{"formula": "Sn₂ZrPb₃O₉", "sg": "Pmm2", "xc": "HSEsol", "calculated smallest valence-to-conduction band gap at the same k-point [eV]": 3.355}
{"formula": "Ge₂SbScSe₅", "case": "freestanding sheet, -1% equibiaxial in-plane strain", "xc": "DFT-HSE06", "calculated smallest valence-to-conduction band gap at the same k-point [eV]": 0.962}
{"formula": "Mg₄Cd₃O₇", "sg": "Imm2", "case": "-0.5% [010] uniaxial strain", "xc": "DFT (LDA)", "calculated smallest valence-to-conduction band gap at the same k-point [eV]": 1.110}
{"formula": "AlLiF₄", "sg": "R3̄m", "xc": "DFT (LDA)", "calculated smallest valence-to-conduction band gap at the same k-point [eV]": 6.543}
{"formula": "Ge3Si3N8", "sg": "P-6", "case": "+2.4% biaxial strain in the (11-20) plane", "xc": "PBE0@PBE", "calculated smallest valence-to-conduction band gap at the same k-point [eV]": 4.786}
{"formula": "GaIn₄As₅", "sg": "R3m", "xc": "DFT-HSE06", "calculated smallest valence-to-conduction band gap at the same k-point [eV]": 0.368, "observed": "In0.8Ga0.2As (alloy, zinc blende, F-43m): band gap 0.52 eV (film, 300 K, photoluminescence)"}
{"formula": "GaYN₂", "sg": "P3m1", "xc": "GW (G0W0@PBEsol)", "calculated smallest valence-to-conduction band gap at the same k-point [eV]": 1.960}
{"formula": "MoSSe", "sg": "P6̄m2", "case": "-0.75% biaxial strain parallel to (0001)", "xc": "DFT (LDA)", "calculated smallest valence-to-conduction band gap at the same k-point [eV]": 1.072}
{"formula": "AlGaIn₂O₆", "sg": "R3", "xc": "DFT-PBE", "calculated smallest valence-to-conduction band gap at the same k-point [eV]": 2.063}
{"formula": "ScInZn₃O₆", "sg": "R3m", "case": "at the lattice parameters of Zn₃InAlO₆", "xc": "DFT-r2SCAN", "calculated smallest valence-to-conduction band gap at the same k-point [eV]": 2.017}
{"formula": "Sn₂Pb₂N₃F₃", "sg": "Pmmm", "xc": "DFT-r2SCAN", "calculated smallest valence-to-conduction band gap at the same k-point [eV]": 0.363}
{"formula": "Zn₂SSe", "sg": "R3m", "xc": "HSEsol", "calculated smallest valence-to-conduction band gap at the same k-point [eV]": 2.347}
{"formula": "NbTaAg₂O₆", "sg": "R3", "case": "+2% (0001) biaxial strain, out-of-plane dimension fixed", "xc": "HSE06@PBE", "calculated smallest valence-to-conduction band gap at the same k-point [eV]": 3.797}
{"formula": "CdHgTe2", "sg": "P-4m2", "case": "at 2 GPa", "xc": "DFT-HSE06", "calculated smallest valence-to-conduction band gap at the same k-point [eV]": 0.736}
{"formula": "cubic spinel Ge₃N₄", "xc": "revPBE", "calculated smallest valence-to-conduction band gap at the same k-point [eV]": 1.721}
{"formula": "K₃CO₃F", "sg": "R3̄c", "case": "+2% (101̄0) biaxial strain, out-of-plane dimension fixed", "xc": "HSE06@PBE", "calculated smallest valence-to-conduction band gap at the same k-point [eV]": 5.456}